DFT-LDA predicts that inverse Heusler Fe2CoSi [F-43m] (+1% biaxial strain in the (001) plane) has a calculated band gap E_g of 0.00 eV. r²SCAN0 predicts that MgCu2SiSe4 [I-42m] has a calculated band gap E_g of 3.04 eV. GGA-PBEsol gives ordered PbSnSe0.5S1.5 [I4/mmm] a calculated band gap E_g of 0.00 eV. PBEsol+SOC gives UPt2Al3 [P6/mmm] (remark: not the ground state) a calculated band gap E_g of 0.00 eV. HSE06 hybrid DFT predicts that Rb2CsNbO4 [Ama2] has a calculated band gap E_g of 4.64 eV. LAK gives ordered WVS0.5Te3.5 [P3m1] a calculated band gap E_g of 0.00 eV. GGA-PBEsol predicts that rock-salt SnSe [Fm-3m] (+2.25% biaxial strain in the (111) plane, other dimensions held) has a calculated band gap E_g of 0.00 eV. Experiment gives unstrained SnSe (orthorhombic (GeS-type, Pnma)) a band gap of 0.99 eV (single crystal, 20 K, x-polarised optical absorption). rev-vdW-DF2 gives BBO [R3c] (+2% uniaxial strain along [0001], other dimensions held) a calculated band gap E_g of 4.81 eV. In experiments on unstrained BaB2O4 (β, R3c), the band gap is 6.2 eV (single crystal, 298 K, direct). r2SCAN meta-GGA gives ordered CdAlSi0.5Ge0.5O4F [C2] a calculated band gap E_g of 3.39 eV. HSEsol predicts that Ge2AlTaO6 [R-3] (R-3 order with 100% unlike pairs) has a calculated band gap E_g of 3.05 eV. r2SCAN meta-GGA predicts that orthorhombic inverse perovskite Ca3SiO [Pnma] (-2.25% uniaxial strain along [100]) has a calculated band gap E_g of 0.28 eV. When unstrained Ca3SiO (Pnma) is measured, the band gap is 0.87 eV (powder, diffuse reflectance). HSEsol gives RuIr7 [Fm-3m] a calculated band gap E_g of 0.00 eV. rVV10 gives C7Br5N [Pc] a calculated band gap E_g of 2.63 eV. DFT-LDA gives alpha-pentatantalum trisilicide a calculated band gap E_g of 0.00 eV. In the lab, it shows a band gap of 0 eV (metallic, no gap). vdW-DF3-opt2 gives Rh2AuGe [Fm-3m] a calculated band gap E_g of 0.00 eV. DFT-LDA gives zirconium diselenide [R-3m] (on the lattice of SnSe2) a calculated band gap E_g of 0.00 eV. Measurements on unstrained ZrSe2 (P-3m1) find a band gap of 1.18 eV. HSE06 hybrid DFT gives Ta8Ru3Zn [P4/mmm] a calculated band gap E_g of 0.00 eV. GGA-PBEsol predicts that Hf2InN [R-3m] (+2% uniaxial strain along [11-20]) has a calculated band gap E_g of 0.00 eV. r2SCAN meta-GGA gives Ni2CoAgIn2 [Amm2] (on the lattice of Ni2AuAgIn2) a calculated band gap E_g of 0.00 eV. HSEsol predicts that VAg3 [I4/mmm] (remark: not the ground state) has a calculated band gap E_g of 0.00 eV. rSCAN predicts that cubic indium nitride has a calculated band gap E_g of 0.00 eV. In experiments on it, the band gap is 0.61 eV (zincblende, direct). B3LYP gives KLaTi2O6 [Fm-3m] a calculated band gap E_g of 3.65 eV. HSE06 hybrid DFT predicts that W2CrSe4Te2 [P3m1] (at 8 GPa) has a calculated band gap E_g of 1.03 eV. HSE06 hybrid DFT gives Mg2PtPd3 [Cmmm] (+2.25% biaxial strain in the (001) plane, other dimensions held) a calculated band gap E_g of 0.00 eV.